First-principles data

1. Sc2TaNbO8 [No. 30], +2.4% biaxial strain in the (001) plane, other dimensions held: r2SCAN meta-GGA calculated E_gap 3.27 eV
2. TiW2 [P63/mmc]: r2SCAN meta-GGA calculated E_gap 0.00 eV
3. LaTaN2O [No. 69], +1.5% uniaxial strain along [100]: HSE03 calculated E_gap 1.32 eV [experiment: unstrained LaTaN2O (phase not stated): optical gap 2.0 eV (powder, diffuse reflectance onset)]
4. C26H8Br2F14N2O4 [P-1], at 2 GPa: r²SCAN+D3(BJ) calculated E_gap 1.89 eV
5. Hg7Se5Te2 [No. 160]: HSE06 hybrid DFT calculated E_gap 0.00 eV
6. Sr2IrPt3In4 [No. 115], on the lattice of Sr2IrPt3Al4: GAM calculated E_gap 0.00 eV
7. PbS [No. 63], at 6 GPa: HSE06 hybrid DFT calculated E_gap 1.38 eV [experiment: PbS (Fm-3m) at ambient pressure: band gap 0.41 eV (powder, diffuse reflectance)]
8. La2BiTe [No. 67], +0.75% biaxial strain in the (001) plane: DFT (PBEsol) calculated E_gap 0.00 eV
9. TaNbAs2 [No. 156]: DFT (PBEsol) calculated E_gap 0.00 eV
10. SrMg4O5 [No. 12]: SCAN+rVV10 calculated E_gap 4.04 eV
11. HfNb3Mo3Al [R3]: DFT (PBEsol) calculated E_gap 0.00 eV
12. Zn2Ga3AlO8 [No. 166]: revTPSS calculated E_gap 2.87 eV
13. Ta4Pt5Pd [No. 123], +3% uniaxial strain along [100]: r2SCAN meta-GGA calculated E_gap 0.00 eV
14. Ag2CdGeS2Se2 [No. 42]: HSE06 hybrid DFT calculated E_gap 1.14 eV
15. beta-InSe [P63/mmc], +1% uniaxial strain along [0001]: DD-r²SCANH calculated E_gap 1.65 eV [experiment: unstrained InSe (P63/mmc): band gap 1.28 eV]
16. C6H4N2O [No. 14], at 1 GPa: r²SCAN+D4 calculated E_gap 2.64 eV